When RhSi (rhodium silicide) (No. 62) is calculated with r2SCAN, the r2SCAN square-wire resistivity ρ (w = 8 nm, T = 300 K, any SOC correction included) is 34.9 μΩ-cm, the Drude scattering time τ at 300 K is 14.9 fs, the r2SCAN Ziman electron-phonon resistivity at 77 K, SOC-corrected where applicable is 8.57 μΩ-cm, the r2SCAN plasma frequency is 2.55 eV, the temperature coefficient of the phonon-limited resistivity at 300 K (r2SCAN, with any spin-orbit correction) is 0.367 % per K and the resistivity anisotropy ρ_max/ρ_min (r2SCAN, with any spin-orbit correction) is 9.99. Experiment gives RhSi (P213) a plasma energy of 1.39 eV (Drude fit to the optical conductivity from reflectivity). When Ni2SrP4 (No. 70) is calculated with r2SCAN, the r2SCAN square-wire resistivity ρ (w = 8 nm, T = 300 K, any SOC correction included) is 54.7 μΩ-cm, the Drude relaxation time at 300 K (r2SCAN, with any spin-orbit correction) is 13.9 fs, the r2SCAN Ziman electron-phonon resistivity at 77 K, SOC-corrected where applicable is 5.59 μΩ-cm, the Drude plasma energy at the r2SCAN level, with any correction for the spin-orbit interaction is 2.89 eV, the temperature coefficient of the phonon-limited resistivity at 300 K (r2SCAN, with any spin-orbit correction) is 0.388 % per K and the resistivity anisotropy ρ_max/ρ_min (r2SCAN, with any spin-orbit correction) is 1.49. When Mg5Ga2 (Ibam) is calculated with r2SCAN, the r2SCAN square-wire resistivity ρ (w = 8 nm, T = 300 K, any SOC correction included) is 31.6 μΩ-cm, the Drude relaxation time at 300 K (r2SCAN, with any spin-orbit correction) is 11.1 fs, the r2SCAN Ziman electron-phonon resistivity at 77 K, SOC-corrected where applicable is 2.73 μΩ-cm, the Drude plasma energy at the r2SCAN level, with any correction for the spin-orbit interaction is 5.13 eV, the temperature coefficient of the phonon-limited resistivity at 300 K (r2SCAN, with any spin-orbit correction) is 0.361 % per K and the resistivity anisotropy ρ_max/ρ_min is 1.13. When Rh6Ti2B (No. 225) is calculated with r2SCAN, the r2SCAN square-wire resistivity ρ (w = 8 nm, T = 300 K, any SOC correction included) is 28.7 μΩ-cm, the Drude relaxation time at 300 K (r2SCAN, with any spin-orbit correction) is 13.1 fs, the r2SCAN Ziman electron-phonon resistivity at 77 K, SOC-corrected where applicable is 2.48 μΩ-cm, the Drude plasma energy at the r2SCAN level, with any correction for the spin-orbit interaction is 4.60 eV, the temperature coefficient of the phonon-limited resistivity at 300 K (r2SCAN, with any spin-orbit correction) is 0.369 % per K and the resistivity anisotropy ρ_max/ρ_min (r2SCAN, with any spin-orbit correction) is 1.00. We ran r2SCAN on Ti3CN2 (Immm) and found that its r2SCAN square-wire resistivity ρ (w = 8 nm, T = 300 K, any SOC correction included) is 18.9 μΩ-cm, its Drude scattering time τ at 300 K is 8.08 fs, its r2SCAN Ziman electron-phonon resistivity at 77 K, SOC-corrected where applicable is 0.80 μΩ-cm, its r2SCAN plasma frequency is 6.28 eV, its temperature coefficient of the phonon-limited resistivity at 300 K (r2SCAN, with any spin-orbit correction) is 0.479 % per K and its resistivity anisotropy ρ_max/ρ_min (r2SCAN, with any spin-orbit correction) is 1.39. When In7Ba2Ge (No. 99) (spin-orbit: if heavy) is calculated with r2SCAN, the r2SCAN square-wire resistivity ρ (w = 8 nm, T = 300 K, any SOC correction included) is 51.2 μΩ-cm. We ran r2SCAN on Ni6NbZr (No. 187) and found that its r2SCAN square-wire resistivity ρ (w = 8 nm, T = 300 K, any SOC correction included) is 43.4 μΩ-cm, its Drude relaxation time at 300 K (r2SCAN, with any spin-orbit correction) is 16.8 fs, its r2SCAN Ziman electron-phonon resistivity at 77 K, SOC-corrected where applicable is 4.22 μΩ-cm, its Drude plasma energy at the r2SCAN level, with any correction for the spin-orbit interaction is 2.96 eV, its temperature coefficient of the phonon-limited resistivity at 300 K is 0.374 % per K and its resistivity anisotropy ρ_max/ρ_min (r2SCAN, with any spin-orbit correction) is 1.48. We ran r2SCAN on SrMg2Ag4 (I4/mmm) and found that its r2SCAN square-wire resistivity ρ (w = 8 nm, T = 300 K, any SOC correction included) is 30.0 μΩ-cm, its Drude relaxation time at 300 K (r2SCAN, with any spin-orbit correction) is 15.1 fs, its electron-phonon resistivity at 77 K in the Ziman approximation is 2.12 μΩ-cm, its Drude plasma energy at the r2SCAN level, with any correction for the spin-orbit interaction is 5.42 eV, its temperature coefficient of the phonon-limited resistivity at 300 K (r2SCAN, with any spin-orbit correction) is 0.351 % per K and its resistivity anisotropy ρ_max/ρ_min (r2SCAN, with any spin-orbit correction) is 1.03. We ran r2SCAN on Ni5CaSi2 (No. 139) (spin-orbit: if heavy) and found that its r2SCAN square-wire resistivity ρ (w = 8 nm, T = 300 K, any SOC correction included) is 23.1 μΩ-cm. We ran r2SCAN on Ti2MnBe (Fm-3m) and found that its r2SCAN square-wire resistivity ρ (w = 8 nm, T = 300 K, any SOC correction included) is 48.5 μΩ-cm, its Drude relaxation time at 300 K (r2SCAN, with any spin-orbit correction) is 16.1 fs, its r2SCAN Ziman electron-phonon resistivity at 77 K, SOC-corrected where applicable is 2.56 μΩ-cm, its Drude plasma energy at the r2SCAN level, with any correction for the spin-orbit interaction is 3.32 eV, its temperature coefficient of the phonon-limited resistivity at 300 K (r2SCAN, with any spin-orbit correction) is 0.406 % per K and its resistivity anisotropy ρ_max/ρ_min is 1.00. When Ag4Pd3 (No. 166) (spin-orbit: if heavy) is calculated with r2SCAN, the r2SCAN square-wire resistivity ρ (w = 8 nm, T = 300 K, any SOC correction included) is 9.0 μΩ-cm. When Al2Ag10Ca (No. 69) is calculated with r2SCAN, the r2SCAN square-wire resistivity ρ (w = 8 nm, T = 300 K, any SOC correction included) is 24.6 μΩ-cm, the Drude relaxation time at 300 K (r2SCAN, with any spin-orbit correction) is 15.9 fs, the r2SCAN Ziman electron-phonon resistivity at 77 K, SOC-corrected where applicable is 2.05 μΩ-cm, the Drude plasma energy at the r2SCAN level, with any correction for the spin-orbit interaction is 5.38 eV, the temperature coefficient of the phonon-limited resistivity at 300 K (r2SCAN, with any spin-orbit correction) is 0.352 % per K and the resistivity anisotropy ρ_max/ρ_min (r2SCAN, with any spin-orbit correction) is 1.15. When Zr4N3 (C2/m) is calculated with r2SCAN, the r2SCAN square-wire resistivity ρ (w = 8 nm, T = 300 K, any SOC correction included) is 39.2 μΩ-cm, the Drude relaxation time at 300 K (r2SCAN, with any spin-orbit correction) is 10.3 fs, the r2SCAN Ziman electron-phonon resistivity at 77 K, SOC-corrected where applicable is 2.80 μΩ-cm, the Drude plasma energy at the r2SCAN level, with any correction for the spin-orbit interaction is 3.97 eV, the temperature coefficient of the phonon-limited resistivity at 300 K (r2SCAN, with any spin-orbit correction) is 0.428 % per K and the resistivity anisotropy ρ_max/ρ_min (r2SCAN, with any spin-orbit correction) is 1.70. When La3CS2 (No. 70) is calculated with r2SCAN, the r2SCAN square-wire resistivity ρ (w = 8 nm, T = 300 K, any SOC correction included) is 71.2 μΩ-cm, the Drude scattering time τ at 300 K is 9.1 fs, the r2SCAN Ziman electron-phonon resistivity at 77 K, SOC-corrected where applicable is 7.37 μΩ-cm, the r2SCAN plasma frequency is 3.20 eV, the temperature coefficient of the phonon-limited resistivity at 300 K (r2SCAN, with any spin-orbit correction) is 0.377 % per K and the resistivity anisotropy ρ_max/ρ_min (r2SCAN, with any spin-orbit correction) is 1.33. When Zr8C3O2 (No. 166) (spin-orbit: if heavy) is calculated with r2SCAN, the r2SCAN square-wire resistivity ρ (w = 8 nm, T = 300 K, any SOC correction included) is 44.1 μΩ-cm. When VTi2C3 (No. 71) is calculated with r2SCAN, the r2SCAN square-wire resistivity ρ (w = 8 nm, T = 300 K, any SOC correction included) is 32.8 μΩ-cm, the Drude relaxation time at 300 K (r2SCAN, with any spin-orbit correction) is 8.0 fs, the r2SCAN Ziman electron-phonon resistivity at 77 K, SOC-corrected where applicable is 1.92 μΩ-cm, the Drude plasma energy at the r2SCAN level, with any correction for the spin-orbit interaction is 4.71 eV, the temperature coefficient of the phonon-limited resistivity at 300 K is 0.467 % per K and the resistivity anisotropy ρ_max/ρ_min (r2SCAN, with any spin-orbit correction) is 1.37. When Nb2ZrC2 (No. 71) is calculated with r2SCAN, the r2SCAN square-wire resistivity ρ (w = 8 nm, T = 300 K, any SOC correction included) is 21.2 μΩ-cm, the Drude relaxation time at 300 K (r2SCAN, with any spin-orbit correction) is 16.5 fs, the electron-phonon resistivity at 77 K in the Ziman approximation is 1.69 μΩ-cm, the Drude plasma energy at the r2SCAN level, with any correction for the spin-orbit interaction is 4.10 eV, the temperature coefficient of the phonon-limited resistivity at 300 K (r2SCAN, with any spin-orbit correction) is 0.443 % per K and the resistivity anisotropy ρ_max/ρ_min (r2SCAN, with any spin-orbit correction) is 3.60. When GaLa3O (No. 221) is calculated with r2SCAN, the r2SCAN square-wire resistivity ρ (w = 8 nm, T = 300 K, any SOC correction included) is 41.4 μΩ-cm, the Drude relaxation time at 300 K (r2SCAN, with any spin-orbit correction) is 10.7 fs, the r2SCAN Ziman electron-phonon resistivity at 77 K, SOC-corrected where applicable is 5.66 μΩ-cm, the Drude plasma energy at the r2SCAN level, with any correction for the spin-orbit interaction is 3.95 eV, the temperature coefficient of the phonon-limited resistivity at 300 K is 0.355 % per K and the resistivity anisotropy ρ_max/ρ_min (r2SCAN, with any spin-orbit correction) is 1.00. We ran r2SCAN on NbVSi4 (P2) and found that its r2SCAN square-wire resistivity ρ (w = 8 nm, T = 300 K, any SOC correction included) is 40.6 μΩ-cm, its Drude relaxation time at 300 K (r2SCAN, with any spin-orbit correction) is 13.9 fs, its r2SCAN Ziman electron-phonon resistivity at 77 K, SOC-corrected where applicable is 3.04 μΩ-cm, its Drude plasma energy at the r2SCAN level, with any correction for the spin-orbit interaction is 2.87 eV, its temperature coefficient of the phonon-limited resistivity at 300 K (r2SCAN, with any spin-orbit correction) is 0.420 % per K and its resistivity anisotropy ρ_max/ρ_min is 2.09. We ran r2SCAN on Ga2Ca2SrSi2 (No. 71) and found that its r2SCAN square-wire resistivity ρ (w = 8 nm, T = 300 K, any SOC correction included) is 45.7 μΩ-cm, its Drude relaxation time at 300 K (r2SCAN, with any spin-orbit correction) is 14.7 fs, its r2SCAN Ziman electron-phonon resistivity at 77 K, SOC-corrected where applicable is 7.61 μΩ-cm, its Drude plasma energy at the r2SCAN level, with any correction for the spin-orbit interaction is 2.70 eV, its temperature coefficient of the phonon-limited resistivity at 300 K (r2SCAN, with any spin-orbit correction) is 0.361 % per K and its resistivity anisotropy ρ_max/ρ_min is 8.60. We ran r2SCAN on Ca2InN (Cmcm) and found that its r2SCAN square-wire resistivity ρ (w = 8 nm, T = 300 K, any SOC correction included) is 81.3 μΩ-cm, its Drude scattering time τ at 300 K is 5.9 fs, its r2SCAN Ziman electron-phonon resistivity at 77 K, SOC-corrected where applicable is 23.36 μΩ-cm, its r2SCAN plasma frequency is 2.84 eV, its temperature coefficient of the phonon-limited resistivity at 300 K (r2SCAN, with any spin-orbit correction) is 0.344 % per K and its resistivity anisotropy ρ_max/ρ_min (r2SCAN, with any spin-orbit correction) is 45.63. When Sc3LiS4 (No. 65) is calculated with r2SCAN, the r2SCAN square-wire resistivity ρ (w = 8 nm, T = 300 K, any SOC correction included) is 41.1 μΩ-cm, the Drude relaxation time at 300 K (r2SCAN, with any spin-orbit correction) is 8.4 fs, the r2SCAN Ziman electron-phonon resistivity at 77 K, SOC-corrected where applicable is 3.83 μΩ-cm, the Drude plasma energy at the r2SCAN level, with any correction for the spin-orbit interaction is 4.36 eV, the temperature coefficient of the phonon-limited resistivity at 300 K (r2SCAN, with any spin-orbit correction) is 0.377 % per K and the resistivity anisotropy ρ_max/ρ_min is 1.25. We ran r2SCAN on ScTi2N3 (P-3m1) (spin-orbit: if heavy) and found that its r2SCAN square-wire resistivity ρ (w = 8 nm, T = 300 K, any SOC correction included) is 34.9 μΩ-cm. When CuPdSr (No. 62) (spin-orbit: if heavy) is calculated with r2SCAN, the r2SCAN square-wire resistivity ρ (w = 8 nm, T = 300 K, any SOC correction included) is 26.8 μΩ-cm. We ran r2SCAN on AlNb2C MAX phase and found that its r2SCAN square-wire resistivity ρ (w = 8 nm, T = 300 K, any SOC correction included) is 20.6 μΩ-cm, its Drude relaxation time at 300 K (r2SCAN, with any spin-orbit correction) is 13.3 fs, its electron-phonon resistivity at 77 K in the Ziman approximation is 1.57 μΩ-cm, its Drude plasma energy at the r2SCAN level, with any correction for the spin-orbit interaction is 4.76 eV, its temperature coefficient of the phonon-limited resistivity at 300 K (r2SCAN, with any spin-orbit correction) is 0.425 % per K and its resistivity anisotropy ρ_max/ρ_min (r2SCAN, with any spin-orbit correction) is 5.05. We ran r2SCAN on AgMg2 (No. 139) and found that its r2SCAN square-wire resistivity ρ (w = 8 nm, T = 300 K, any SOC correction included) is 14.6 μΩ-cm, its Drude relaxation time at 300 K (r2SCAN, with any spin-orbit correction) is 19.0 fs, its r2SCAN Ziman electron-phonon resistivity at 77 K, SOC-corrected where applicable is 0.84 μΩ-cm, its Drude plasma energy at the r2SCAN level, with any correction for the spin-orbit interaction is 7.51 eV, its temperature coefficient of the phonon-limited resistivity at 300 K (r2SCAN, with any spin-orbit correction) is 0.357 % per K and its resistivity anisotropy ρ_max/ρ_min is 1.06. We ran r2SCAN on InZr2C MAX phase and found that its r2SCAN square-wire resistivity ρ (w = 8 nm, T = 300 K, any SOC correction included) is 22.0 μΩ-cm, its Drude relaxation time at 300 K (r2SCAN, with any spin-orbit correction) is 21.3 fs, its r2SCAN Ziman electron-phonon resistivity at 77 K, SOC-corrected where applicable is 2.12 μΩ-cm, its r2SCAN plasma frequency is 3.84 eV, its temperature coefficient of the phonon-limited resistivity at 300 K (r2SCAN, with any spin-orbit correction) is 0.392 % per K and its resistivity anisotropy ρ_max/ρ_min (r2SCAN, with any spin-orbit correction) is 5.57. When Ba5O4 (I4/m) is calculated with r2SCAN, the r2SCAN square-wire resistivity ρ (w = 8 nm, T = 300 K, any SOC correction included) is 32.6 μΩ-cm, the Drude relaxation time at 300 K (r2SCAN, with any spin-orbit correction) is 10.8 fs, the r2SCAN Ziman electron-phonon resistivity at 77 K, SOC-corrected where applicable is 9.68 μΩ-cm, the Drude plasma energy at the r2SCAN level, with any correction for the spin-orbit interaction is 2.83 eV, the temperature coefficient of the phonon-limited resistivity at 300 K (r2SCAN, with any spin-orbit correction) is 0.360 % per K and the resistivity anisotropy ρ_max/ρ_min is 4.59. We ran r2SCAN on CdLi3 (No. 139) and found that its r2SCAN square-wire resistivity ρ (w = 8 nm, T = 300 K, any SOC correction included) is 21.5 μΩ-cm, its Drude relaxation time at 300 K (r2SCAN, with any spin-orbit correction) is 8.8 fs, its r2SCAN Ziman electron-phonon resistivity at 77 K, SOC-corrected where applicable is 1.89 μΩ-cm, its Drude plasma energy at the r2SCAN level, with any correction for the spin-orbit interaction is 6.91 eV, its temperature coefficient of the phonon-limited resistivity at 300 K (r2SCAN, with any spin-orbit correction) is 0.370 % per K and its resistivity anisotropy ρ_max/ρ_min is 1.04. We ran r2SCAN on GaPdSm (No. 62) and found that its r2SCAN square-wire resistivity ρ (w = 8 nm, T = 300 K, any SOC correction included) is 64.6 μΩ-cm, its Drude relaxation time at 300 K (r2SCAN, with any spin-orbit correction) is 6.7 fs, its r2SCAN Ziman electron-phonon resistivity at 77 K, SOC-corrected where applicable is 12.80 μΩ-cm, its Drude plasma energy at the r2SCAN level, with any correction for the spin-orbit interaction is 3.45 eV, its temperature coefficient of the phonon-limited resistivity at 300 K (r2SCAN, with any spin-orbit correction) is 0.344 % per K and its resistivity anisotropy ρ_max/ρ_min (r2SCAN, with any spin-orbit correction) is 1.77. When Zr3YN4 (No. 221) is calculated with r2SCAN, the r2SCAN square-wire resistivity ρ (w = 8 nm, T = 300 K, any SOC correction included) is 24.9 μΩ-cm, the Drude relaxation time at 300 K (r2SCAN, with any spin-orbit correction) is 5.3 fs, the r2SCAN Ziman electron-phonon resistivity at 77 K, SOC-corrected where applicable is 1.59 μΩ-cm, the Drude plasma energy at the r2SCAN level, with any correction for the spin-orbit interaction is 7.42 eV, the temperature coefficient of the phonon-limited resistivity at 300 K (r2SCAN, with any spin-orbit correction) is 0.423 % per K and the resistivity anisotropy ρ_max/ρ_min (r2SCAN, with any spin-orbit correction) is 1.00. We ran r2SCAN on In3S4 (No. 227) and found that its r2SCAN square-wire resistivity ρ (w = 8 nm, T = 300 K, any SOC correction included) is 165.5 μΩ-cm, its Drude relaxation time at 300 K (r2SCAN, with any spin-orbit correction) is 2.7 fs, its r2SCAN Ziman electron-phonon resistivity at 77 K, SOC-corrected where applicable is 27.90 μΩ-cm, its r2SCAN plasma frequency is 3.55 eV, its temperature coefficient of the phonon-limited resistivity at 300 K (r2SCAN, with any spin-orbit correction) is 0.352 % per K and its resistivity anisotropy ρ_max/ρ_min (r2SCAN, with any spin-orbit correction) is 1.00.